Computed values

ZnCdGa4O8 (F-43m), at 2.5 GPa; GFN1-xTB (tight binding); volume: 12 Å³ per atom
alpha-NaFeO₂; SCAN (remark: not the ground state); net magnetic moment: 1.2 μB per atom [experiment: saturation moment per atom = 1.25 μB (in a saturating field, pulsed-field magnetization to 25 T)]
anatase-type SnO₂ (I4₁/amd); GW (G0W0 from PBE); calculated smallest direct gap: 3.528 eV [experiment: SnO2 (P42/mnm): band gap = 3.6 eV (n-type)]
Ti₇CN₆ (R-3m), -1.2% uniaxial strain along [1-100]; PET-MAD-S 1.6 (machine-learned potential); energy relative to the unstrained cell: 1.587 meV/atom; uniaxial stress, positive in tension: -4.381 GPa